First-principles data

DyAu₂Al₂ (#129) | r2SCAN | density 10.47 g/cm³ | energy above competing phases -23 meV/atom | states at Fermi level 0.40 per eV per atom
KPt₄Zn₂ (#123) | r2SCAN | volume 19.6 Å³/atom
Cd5Zn(OH)S5Cl (Pm), (001) surface | r²SCAN+rVV10 | semilocal electron affinity 5.42 eV | semilocal ionisation energy 7.22 eV
K2TaNbO6 (Amm2) | HSE06 | volume 12.8 Å³/atom
Cr3Si-type Mo₃Os, (100)-oriented surface | RPBE (remark: on the Mo2Os side of (100), next to Mo and Os, at a higher saddle than the lowest, with the bond at 1.78 Å) | transition-state energy for splitting N2 in RPBE 0.03 eV
Ca₃CuFe₁₂Ti₁₆O₄₈ (#8) | r²SCAN+U | energy of formation -2.69 eV/atom
Cu2SiO3 (P-3), (0001) surface | r2SCAN | ionization energy 5.46 eV
BaLaAlHfO₆ (#216) | HSEsol | theoretical band gap 5.10 eV
Zn2OH(OH) (Pmn21), (010) surface | r2SCAN | ionization energy 6.98 eV
MoPd (#129) | PBEsol | bulk modulus 244 GPa
Co₁₅OsAl₁₅B (#8) | r2SCAN | largest atomic moment 0.78 μB | magnetisation 0.01 T | size of the spin polarisation at Fermi level 8 %
Mo₂ZnN (#194) | PBEsol | volume 12.3 Å³/atom
AgCu₂TaTe₄ (#111) | HSE06 | theoretical band gap 1.67 eV
Hf₃Pt₂CuInSn₂ (#44), (132)-oriented surface | r2SCAN (remark: may be polar) | surface energy 1.94 J/m2
Co₅SiB₂ (#140) | r2SCAN | energy of formation -0.25 eV/atom
Be4Zn2As2Te3 (I-4m2) | r2SCAN | volume 20.4 Å³/atom
GdBi15Te15Se16S (P1) | r²SCAN+rVV10 | volume 31.2 Å³/atom
Sc₃Ti₂Ge₃ (#193), (0001)-oriented surface | PBEsol | surface energy 1.70 J/m2
LiTaMoO₆ (#113) | HSE06 | theoretical band gap 3.83 eV
K₃Pr₄CuPd₂₄O₃₂ (#44) | PBEsol (remark: 4f moments left out; the magnetic order is undecided) | net moment 0.00 μB/atom
Ti₃O (#180) | r2SCAN | volume 13.6 Å³/atom; vs lab value: Ti3O (P-31c): volume = 13.72 Å³/atom (diffraction)
CuNiVO₄ (#74) | r²SCAN+U | bulk modulus 166 GPa
Sc₄WRu₅ (#83), (201)-oriented surface | r2SCAN | surface energy 2.48 J/m2
Sc₂GeO₅ (#58), (101)-oriented surface | r2SCAN | surface energy 1.02 J/m2
Na7Mg8CdOF23 (Pm) | r²SCAN+rVV10 | hole self-trapping energy 1.61 eV | depth of the self-trapped hole's level 3.21 eV
Ni₉Si (#2) | r2SCAN | volume 10.5 Å³/atom
IrIn₂ (#70) | r2SCAN | shear modulus 37 GPa | Young's modulus 100 GPa
Na₈SrZnW₂N₈ (#5) | HSE06 | theoretical least direct gap 2.70 eV | theoretical band gap with spin-orbit coupling 2.70 eV | density 4.47 g/cm³ | energy above competing phases 26 meV/atom
Ag4Mg14InSbTe20 (I-4) | r²SCAN+rVV10 | net moment 0.00 μB/atom
AgHfF₇ (#4) | r²SCAN+rVV10 | largest atomic moment 1.00 μB | magnetisation 0.00 T | lead of parallel spins over the best other order -2 meV per magnetic atom
Na₂TlInS₄ (#10) | HSE06 | theoretical band gap 1.52 eV
Ba5BeB2N6 (P4/mmm), (110) surface | r²SCAN+rVV10 | surface energy 1.02 J/m2